Simulation summary

Na3As-type sodium antimonide, (0001)-plane biaxial strain: -2% / LDA / average volume per atom 26.3 Å³ per atom [observed: unstrained Na3Sb (P63/mmc): volume = 29.48 Å³/atom (diffraction)]
hexagonal LaCu2 (P6/mmm, #191), uniaxial strain ε = +2.4% along [0001] / PBEsol / average volume per atom 20.0 Å³ per atom [observed: unstrained LaCu2 (P6/mmm): volume = 20.81 Å³/atom (diffraction)]
rhombohedral barium carbonate (R3m, #160), uniaxial strain ε = +1.5% along [0001] / MACE-MPA-0 (machine-learned potential) / average volume per atom 16.3 Å³ per atom [observed: unstrained BaCO3 (Pnma): volume = 15.23 Å³/atom (298 K, diffraction)]
calcium carbide-I, uniaxial strain ε = +3% along [110] / r2SCAN / average volume per atom 16.4 Å³ per atom [observed: unstrained CaC2 (P-1): volume = 16.32 Å³/atom (diffraction)]